## KBe2BO3F2 (R32), [11-20] axis strained uniaxially by +1.6%
DFT-PBEsol results
electron effective mass m*: 0.58 mₑ

## Ca3Au8 (Im-3m)
MACE-MPA-0 (machine-learned potential) results
incompressibility: 42 GPa

## InBN2 (Cm), [010] axis strained uniaxially by +3%
DFT (LDA) results
calculated energy gap: 0.40 eV

## Ba2TiSnO6 (P4mm)
DFT-PBE results
remark: doubtful
hole effective mass (harmonic mean over directions): 1.135 mₑ

## In2S3 (R-3)
DFT (LDA) results
calculated energy gap: 0.51 eV
experiment: In2S3 (I41/amd): band gap = 2.12 eV (powder, optical characterisation)

## cadmium(II) oxide (P4_2/mnm)
DFT-PBEsol results
incompressibility: 92 GPa
experiment: CdO (Fm-3m): bulk modulus = 140 GPa

## GeC (Pm), +2% uniaxial strain along [100]
DFT-r2SCAN results
lattice constant a: 5.195 Å
b-axis lattice constant: 2.791 Å
unit-cell parameter c: 10.53 Å
ρ: 5.526 g/cm^3
⟨d_NN⟩: 1.801 Å
shortest C–neighbor distance in the first coordination shell: 1.497 Å

## ordered YGa0.5In0.5N2 (I-4m2)
DFT-PBE results
electron effective mass m*: 0.21 mₑ

## CuSbPCl (P3m1), biaxial ε_∥ = -0.75%, (0001) plane
PBE+D3(BJ) results
strain energy: 0.900 meV atom⁻¹

## SnSSe (P-3m1), -0.8% biaxial strain in the (0001) plane
PBE+D3(BJ) results
lowest q = 0 optical phonon frequency ν_opt (minus sign if imaginary): 27.48 1/cm

## ordered Hf0.25Ti0.75Si (Pm), biaxial ε_∥ = -1%, (001) plane
rSCAN results
average DOS within approximately ±0.2 eV of the Fermi level: 0.269 states/eV per atom

## IrCo (R-3m)
DFT-PBEsol results
average DOS within approximately ±0.4 eV of the Fermi level: 1.232 states/eV per atom
maximum spin magnetic moment on a single atom: 1.426 μB

## NbNiSi (F-43m)
DFT-PBE results
elastic modulus C44: 74.63 GPa
Poisson's ratio (Voigt–Reuss–Hill average): 0.325
longitudinal sound speed in the polycrystalline material: 6.420 km/s
polycrystalline shear wave velocity: 3.272 km/s
Θ_D (elastic): 440.9 K

## germanium(II) chloride (P-3m1)
LDA+U results
V/N: 23.8 Å^3/atom

## coloradoite (mercuric telluride), sheared by +1.5% between the [110] and [001] axes
MACE-MPA-0 (machine-learned potential) results
strain energy: 0.545 meV atom⁻¹
shear stress: 0.315 GPa

## ordered Sc0.75In0.25N (R-3m), [1-100] axis strained uniaxially by +1.5%
PW91 results
calculated minimum direct band gap: 1.626 eV

## CuIn (R-3m)
DFT-PBE results
average DOS within approximately ±0.2 eV of the Fermi level: 0.410 states/eV per atom
energy difference ΔE with respect to the P4/mmm phase: 34.04 meV atom⁻¹

## CuNi3In2 (P-6m2), biaxial ε_∥ = -0.5%, (0001) plane
SevenNet-l3i5 (machine-learned potential) results
strain energy: 0.574 meV atom⁻¹
mean in-plane normal stress in the tension-positive convention: -1.156 GPa

## Li2CuFeO3 (P42/mnm)
PBE+U results
net magnetic moment μ: 0.71 μB/atom

## anti-K2NiF4-type Ca4Sb2O
MACE-MPA-0+D3(BJ) (machine-learned potential) results
lowest q = 0 optical phonon frequency ν_opt (minus sign if imaginary): 73.74 1/cm

## ordered Mg0.25Cd0.75Se (Amm2), [100] axis strained uniaxially by -1.5%
DFT-r2SCAN results
V/N: 28.1 Å^3/atom

## LiZnP (F-43m)
DFT (LDA) results
Poisson's ratio (Voigt–Reuss–Hill average): 0.193
longitudinal sound speed in the polycrystalline material: 6.324 km/s
polycrystalline shear wave velocity: 3.900 km/s
Θ_D (elastic): 522.6 K

## Li2NiFeF7 (Imma)
PBE+U results
lattice constant a: 7.316 Å
b-axis lattice constant: 10.36 Å
unit-cell parameter c: 6.964 Å

## rhombohedral barium titanium oxide (R3m)
CHGNet 0.3.0 (machine-learned potential) results
V/N: 13.6 Å^3/atom
experiment: volume = 12.84 Å³/atom (diffraction)